DFT results

Formula & Space group & System & Functional & Remark & Result & measured \\
\hline
zinc-blende AlAs & - & - & PBEsol & - & volume per atom 22.8 Å³ per atom & volume = 22.67 Å³/atom (diffraction) \\
CaZrC4 & P-1 & +3.6% biaxial strain in the (001) plane & PBE & - & total DOS at the Fermi energy 0.282 states/eV per atom; energy relative to the unstrained structure 13.21 meV atom⁻¹; average of the two in-plane principal stresses (tension taken as positive) 4.373 GPa & - \\
MnRu$_2$NiAl$_4$ & Cmmm & - & SevenNet-l3i5 (machine-learned potential) & - & lowest zone-centre optic mode frequency (negative when imaginary) 92.05 cm-1 & - \\
C & - & sheet & RPBE & - & lowest zone-centre optic mode frequency (negative when imaginary) 858.5 cm-1 & - \\
ordered Ge$_{0.25}$Si$_{0.75}$O$_2$ & Cmmm & - & PBE0@PBE & - & calculated E$_{gap}$ 6.70 eV & - \\
In2PCl & P-6m2 & - & rev-vdW-DF2 & - & lattice parameter a 4.182 Å; unit-cell edge length c 17.84 Å; crystal density 3.640 g/cm3; mean nearest-neighbor separation 2.666 Å; d$_{min}$(In–first shell) 2.487 Å; maximum first-shell bond length around indium 2.846 Å & - \\
Sn$_2$GeSe$_6$ & P$\bar{3}$1m & - & HSEsol & - & calculated minimum direct band gap 1.033 eV & - \\
cubic CaZrO3 & Pm-3m & on the lattice of SrZrO3 & r²SCAN & doubtful & direction-averaged hole mass m$_h$ (harmonic mean) 1.315 mₑ & - \\
rock-salt LaSb & Fm$\bar{3}$m & (001)-plane biaxial strain: +1% & PBE & doubtful & DOS near E$_F$ (about ±0.2 eV) 0.132 states/eV per atom & - \\
ordered CdS$_{0.75}$Se$_{0.25}$ & P$\bar{4}$3m & +2% [110] uniaxial strain & GLLB-SC & - & direction-averaged hole mass m$_h$ (harmonic mean) 0.345 mₑ & - \\
Ta$_2$CrN$_3$ & P$\bar{6}$m2 & at 4 GPa & LDA & - & DOS near E$_F$ (about ±0.2 eV) 0.453 states/eV per atom & - \\
Co2AlNi & P-6m2 & - & MACE-MPA-0 (machine-learned potential) & - & polycrystalline shear modulus in the Voigt-Reuss-Hill approximation 79.82 GPa; VRH-averaged elastic modulus E 207.8 GPa; elastic constant C$_{11}$ 270.4 GPa; elastic constant C$_{12}$ 127.0 GPa; elastic constant C$_{13}$ 106.2 GPa; elastic constant C$_{33}$ 357.8 GPa & - \\
InAlO$_3$ & C2/m & - & PBEsol & - & electron effective mass 0.29 mₑ & - \\
A15 Mo$_3$Al & Pm$\bar{3}$n & +2.4% biaxial (001) strain at constant perpendicular cell length & EAM (force field) & - & energy relative to the unstrained structure 29.92 meV atom⁻¹; average of the two in-plane principal stresses (tension taken as positive) 11.84 GPa & - \\
LiMn$_3$Fe$_2$O$_8$ & R3m & - & revTPSS & - & net spin moment 0.86 μB per atom & - \\
CuPt-ordered In$_{0.5}$Ga$_{0.5}$As & R3m & (0001)-plane biaxial strain: +4.5% & PBEsol & without LO-TO splitting & top zone-centre optical mode 239 cm-1 & - \\
FeNbAs$_2$Cl$_2$ & P$\bar{6}$m2 & (0001)-plane biaxial strain: +2% & vdW-DF-cx & - & calculated E$_{gap}$ 0.00 eV & - \\
Mg$_2$HgZnTe$_4$ & Cm & - & PET-OMat-S (machine-learned potential) & without LO-TO splitting & top zone-centre optical mode 255 cm-1 & - \\
Li$_2$CdZnP$_2$ & R3m & -4.5% uniaxial deformation along [1$\bar{1}$00], cell otherwise fixed & HSE06@PBE & - & calculated minimum direct band gap 1.651 eV & - \\
Cd$_4$As$_2$S & P3m1 & (0001)-plane biaxial strain: -1% & PBEsol & - & calculated E$_{gap}$ 0.00 eV & - \\
Cs$_4$HgP$_2$ & R$\bar{3}$m & - & PBEsol & - & compression modulus 14 GPa & - \\
MoHf$_2$C$_3$ & P6$_3$mc & +4.5% [11$\bar{2}$0] uniaxial strain & PBE & - & DOS near E$_F$ (about ±0.4 eV) 0.636 states/eV per atom & - \\
Hf$_2$PtNiSi$_2$ & P2$_1$/m & - & PBEsol & - & formation enthalpy -1.07 eV atom⁻¹ & - \\
TaNbO$_5$ & Pm & +1.5% biaxial (001) strain at constant perpendicular cell length & PBEsol & - & mean nearest-neighbor separation 1.946 Å; d$_{min}$(Nb–first shell) 1.877 Å; maximum first-shell bond length around niobium 2.240 Å & - \\